DFT results

With r2SCAN, we obtain for ilmenite-type CaO3Pb a shear modulus of 48 GPa and a Young's modulus of 127 GPa.

With r2SCAN, we obtain for ε-CW2 a shear modulus of 173 GPa and a Young's modulus of 446 GPa. In experiments on it, the Young's modulus is 444 GPa (polycrystal, extrapolated to zero porosity from the density dependence).

Calculations on tetragonal CaO4S in No. 141 with PBE yield a volume of 13 Å³/atom. In experiments on CaO4S (Cmcm), the volume is 12.71 Å³/atom (diffraction).

With r²SCAN+U+rVV10, we obtain for Mn2FeCl6 in C2/m a calculated least direct gap of 3.16 eV.

Calculations on Ni-diopside (CaNiO6Si2) with PBE yield a formation energy of -2.4 eV/atom.

With r²SCAN+rVV10, we obtain for orthorhombic MgGaBiTe (magnesium gallium bismuth telluride) in No. 25 a mass that the first step gives off as Te of 29.6 %.

Calculations on rhombohedral Ti-Mn compound TiMn2 in No. 166 with r2SCAN yield a density of 6.33 g/cm³, an energy above competing phases of 30 meV/atom, a cohesive energy of 3.82 eV/atom and a states at Fermi level of 0.64 per eV per atom.

With r²SCAN+rVV10, we obtain for rhombohedral CMn2O6Pb in No. 148 a formation energy of -1.7 eV/atom.

Calculations on KIF4 in I4/mcm with PBE0 yield a calculated least direct gap of 5.36 eV, a density of 3.36 g/cm³ and an energy above competing phases of -23 meV/atom.

With PBEsol+DMFT at 600 K, we obtain for Tl3FeCl5 in I422 a magnetic ions' share of the states at the poorer edge of that gap of 24 %.

Calculations on orthorhombic SrUO4 (strontium uranium oxide) in No. 57 with r2SCAN yield a magnetic moment of 0.0 μB/atom.

With PBE, we obtain for Cu2FeGeS4 in I-42m a formation energy of -0.3 eV/atom.

With HSE06, we obtain for AlPO4 in I-4 a calculated least direct gap of 7.65 eV.

With r²SCAN+rVV10 fit to orders, Monte Carlo, we obtain for cubic MnRh2Se4 (manganese rhodium selenide) in No. 227 (transition: Néel) a Néel temperature by the fit to orders of 281 K.

Calculations on RbCl2 in I4/mmm with HSE06 yield a calculated band gap of 3.5 eV.

Calculations on cubic Ti-Mn-Pt compound TiMn2Pt in No. 216 with r2SCAN yield a density of 9.67 g/cm³, a cohesive energy of 4.69 eV/atom and a states at Fermi level of 0.80 per eV per atom.